First-principles data

Compound & Symmetry & System & observed & Method & Remark & Theoretical E_gap [eV] \\
\hline
Zn2Cd3Te5 & R3m & uniaxial [11-20] strain of -1.5% & Zn0.40Cd0.60Te (alloy, F-43m): band gap 1.84 eV (film, 4.5 K, exciton photoluminescence plus binding energy) & DFT-PBEsol & - & 0.63 \\
Zn3CdMgSe5 & Imm2 & - & - & DFT-HSE06 & - & 2.27 \\
Y2CaO4 & Cmcm & - & - & DFT-HSE06 & - & 4.68 \\
HgMgTe2 & Pmn21 & external pressure of 3 GPa & - & TASK & - & 1.66 \\
Zn3MgTe4 & P-4m2 & - & Zn3MgTe4 (alloy, F-43m): band gap 2.4 eV (UV-vis-NIR transmittance) & DFT-HSE06 & - & 2.40 \\
In4Sr3BaN4 & I4mm & - & - & DFT-HSE06 & - & 0.00 \\
PtTiS2Se2 & P-3m1 & - & - & HISS & doubtful & 0.46 \\
B4PBiSb2 & R3m & - & - & N12 & - & 0.26 \\
GaRu3 & Fm-3m & - & - & DFT-PBEsol & - & 0.00 \\
Ba3Sb2O8 & R-3m & biaxial ε_∥ = +1.2%, (0001) plane & - & DSH & - & 6.44 \\
CaZnIn5 & P4/mmm & - & - & DFT-HSE06 & - & 0.00 \\
AlBN2 & Pc & - & - & DFT-HSE06 & - & 3.89 \\
AlYSi2O7 & C2 & - & - & DFT-HSE06 & - & 6.74 \\
Al2LaSb & P4/mmm & with the lattice vectors of LaSn2Sb & - & DFT-PBEsol & - & 0.00 \\
KFr2I3 & P-3m1 & - & - & DFT-HSE06 & - & 4.51 \\
Cu2PbSeTe2 & Cmc21 & - & - & DFT-r2SCAN & - & 0.00 \\